DFT (LDA) run on BaMn₂Bi₂ (I4/mmm), +3.6% (100) biaxial strain, out-of-plane dimension fixed finished: largest local spin magnetic moment μ_spin = 3.808 Bohr magnetons [expt.: unstrained BaMn2Bi2 (ThCr2Si2-type, I4/mmm): ordered moment 3.83 μB (single crystal, for Mn, 4 K, single-crystal neutron diffraction)]
DFT (r2SCAN) run on Ba3Ta2VO9 (P-3m1) finished: largest local spin magnetic moment μ_spin = 2.460 Bohr magnetons